Calculated properties

Formula; Space group; Case; Theory; Remark; Result; experiment
wurtzite CuCl; P63mc; -1% biaxial strain in the (0001) plane; PW91; without LO-TO splitting; highest zone-center phonon frequency 250 cm-1; unstrained CuCl (F-43m): highest zone-centre phonon 173 cm⁻¹ (single crystal, 80 K, Raman)
Co2Mn3Ni7; P2/m, no. 10; biaxially strained by -0.8% in the (001) plane; DFT (PBEsol); -; net magnetic moment 1.09 μB/atom; -
FeB-type titanium monoboride; -; biaxially strained by +1.6% in the (001) plane; optB88-vdW; -; density of states within about 0.2 eV of the Fermi level 0.511 states/eV per atom; -
Ag2GePd; P3m1, no. 156; at a pressure of 5 GPa; vdW-DF2; doubtful: the k-mesh, or the interpolation on it, may be too coarse; "density of states within about 0.2 eV of the Fermi level 0.415 states/eV per atom; mean Fermi velocity 7.187 10⁵ m/s"; -